Computed values

Within revPBE0, Sn$_3$CdSSe$_3$ (R3m) is found to have a computed energy band gap of 0.9 eV.
Within DFT (PBEsol), BaAg3Ga (I4mm) is found to have a lowest zone-centre optic mode frequency (negative when imaginary) of 18.73 cm^-1.
Within r2SCAN meta-GGA, the barium vanadium oxide Ba$_2$VO$_4$ (I4/mmm) is found to have a V/N of 15 Å³ per atom.
Within DFT (PBEsol), intermetallic MnRh$_2$ (C2/m) (remark: not the ground state) is found to have a net magnetic moment μ of 0.9 μB/atom.
Within r2SCAN meta-GGA, Ba$_3$BrCl$_5$ (Amm2) (remark: doubtful) is found to have a directional harmonic mean hole mass ⟨1/m$_h$*⟩⁻¹ of 2.747 m0.
Within WC, O6RuScSr2 (Fm-3m, cubic) (remark: not the ground state) is found to have a density of states within about 0.2 eV of the Fermi energy of 0.329 states/eV per atom, a degree of spin polarisation around E$_F$ of 25.51 % and a highest spin magnetic moment among all atomic sites of 1.464 Bohr magnetons. Measurements on O6RuScSr2 (P21/c) find an ordered moment of 1.97 μB (for Ru, 3 K, neutron powder diffraction).
Within DFT (PBEsol), the lithium sodium tantalum sulfide Li$_2$NaTaS$_4$ (P$\bar{4}$2m) (+1.5% biaxial strain in the (001) plane) (remark: without LO-TO splitting) is found to have a highest-frequency Γ mode without LO–TO splitting of 441 cm^-1.
intermetallic Pd$_2$CuAl$_3$ (P4/mmm) was studied in r2SCAN meta-GGA, where its V/N equals 14 Å³ per atom.
Within r2SCAN meta-GGA, intermetallic AuSn (Pnma) is found to have a lowest zone-centre optic mode frequency (negative when imaginary) of 33.68 cm^-1.
intermetallic Nb$_2$MoZn (P4/mmm) was studied in r2SCAN meta-GGA, where its density of states within about 0.2 eV of the Fermi energy equals 0.460 states/eV per atom.
Within MACE-MPA-0 (machine-learned potential), Bi$_3$O$_4$Br (P4/mmm) is found to have a ΔE$_f$ of -1.4 eV/atom.
Within HSE06 hybrid DFT, the zinc mercury sulfide Zn$_5$Hg$_3$S$_8$ (P3m1) (on the lattice of Cd5Hg3S8) is found to have a computed smallest valence-to-conduction band gap at the same k-point of 1.138 eV.
Within HSE06 hybrid DFT, the cadmium zinc oxide CdZn$_3$O$_4$ (R3m) is found to have a unit-cell edge length a of 3.299 Å, a cell length c of 32.91 Å, a crystallographic density D$_x$ of 5.983 g/cm^3, a nearest-neighbor distance averaged over all atoms of 1.990 Å, a minimum first-shell distance around Cd of 2.140 Å and a largest Cd–ligand distance in the first coordination shell of 2.195 Å.
Within HSE06+D3(BJ), AuAsCO (P21/m) is found to have a lowest zone-centre optic mode frequency (negative when imaginary) of 39.38 cm^-1.
AuGaS2 (Cc) was studied in DFT (PBEsol), where its directional harmonic mean hole mass ⟨1/m$_h$*⟩⁻¹ equals 0.360 m0, its Voigt–Reuss–Hill shear modulus equals 17.60 GPa, its modulus of elasticity (Hill average) equals 44.53 GPa, its ν (Hill average) equals 0.265 and its longitudinal wave speed c$_L$ in a polycrystal equals 2.894 km s⁻¹.
intermetallic LaYPtPd (Amm2) was studied in PET-MAD-S 1.6 (machine-learned potential), where its ΔE$_f$ equals -1.1 eV/atom.
Within PET-OMat-S (machine-learned potential), intermetallic MnNbPt$_2$ (P4/mmm) is found to have a ΔE$_f$ of -0.5 eV/atom.
Within DFT-LDA, intermetallic Cr$_2$Tl (I4/mmm) is found to have a V/N of 14 Å³ per atom.
Within rVV10, HgSnS2 (P63mc) is found to have a ΔE$_f$ of -0.3 eV/atom.
Within DFT (PBEsol), calcium hexafluorozirconate (CaZrF$_6$) (R$\bar{3}$) is found to have an ε(0) of 6.
scandium vanadate (ScVO$_4$) (P2/c) (-1.6% uniaxial strain along [010]) was studied in DFT (PBEsol), where its computed smallest valence-to-conduction band gap at the same k-point equals 2.080 eV. When unstrained ScVO4 (I41/amd) is measured, the optical gap is 3.49 eV (77 K, lowest band of the luminescence excitation spectrum).
Ru2Al3 (I4/mmm) (-1.5% biaxial strain in the (110) plane) was studied in HSE06 hybrid DFT, where its V/N equals 13 Å³ per atom.
Within HSE06 hybrid DFT, ScGa2Al2N5 (R3m) (+1% biaxial strain in the (0001) plane, other dimensions held) is found to have a computed smallest valence-to-conduction band gap at the same k-point of 3.666 eV, a strain-induced change in total energy of 3.297 meV per atom and a mean in-plane stress σ$_∥$ (positive = tensile) of 4.474 GPa.
Cd$_6$Si$_2$N (Fm$\bar{3}$m) (on the lattice of Mg6Si2N) was studied in HSE06 hybrid DFT, where its density of states within about 0.2 eV of the Fermi energy equals 0.212 states/eV per atom.
Within r2SCAN meta-GGA, NaCd$_2$InSe$_2$S$_2$ (Fmm2) is found to have a computed energy band gap of 1.7 eV.
Within DFT (PBEsol), HgYAuGa (F-43m) (remark: without LO-TO splitting) is found to have a highest-frequency Γ mode without LO–TO splitting of 162 cm^-1.
Within HISS, B11 TiAg (P4/nmm) is found to have a density of states within about 0.2 eV of the Fermi energy of 0.291 states/eV per atom.
Within HSE06+D3(BJ), N2SeS2O2 (C2/c) (at 2 GPa) (remark: without LO-TO splitting) is found to have a highest-frequency Γ mode without LO–TO splitting of 1273 cm^-1.
the rubidium strontium magnesium antimonide Rb$_2$SrMgSb$_2$ (P$\bar{4}$m2) was studied in DFT (PBEsol), where its ΔE$_f$ equals -0.6 eV/atom.
Within MACE-MPA-0 (machine-learned potential), La$_4$PAsBiSb (P2/m) (remark: without LO-TO splitting) is found to have a highest-frequency Γ mode without LO–TO splitting of 199 cm^-1.
the barium titanium lead oxide Ba$_2$TiPbO$_6$ (Fm$\bar{3}$m) was studied in MACE-MPA-0 (machine-learned potential), where its Voigt–Reuss–Hill shear modulus equals 72.59 GPa, its modulus of elasticity (Hill average) equals 183.8 GPa, its c$_{11}$ equals 226.8 GPa, its c$_{12}$ equals 83.00 GPa, its c$_{44}$ equals 73.04 GPa and its ν (Hill average) equals 0.266.
B19 MoIr (Pmma) (-3% uniaxial strain along [001], other dimensions held) was studied in r²SCAN+SOC, where its density of states within about 0.2 eV of the Fermi energy equals 0.624 states/eV per atom, its average Fermi velocity equals 5.843 10⁵ m/s, its strain-induced change in total energy equals 26.20 meV per atom and its σ$_{uniaxial}$ (tensile > 0) equals -19.64 GPa.